{"compound": "YScGa2O6", "space_group": "P-3m1, trigonal", "system": "-1.5% biaxial strain in the (10-10) plane", "method": "PBEsol", "atomic volume [Å3/atom]": 11.5}
{"compound": "Bi2O2Se", "space_group": "I4/mmm, tetragonal", "method": "PET-MAD-S 1.6 (machine-learned potential)", "atomic volume [Å3/atom]": 18.6, "experiment": "volume = 18.49 Å³/atom (diffraction)"}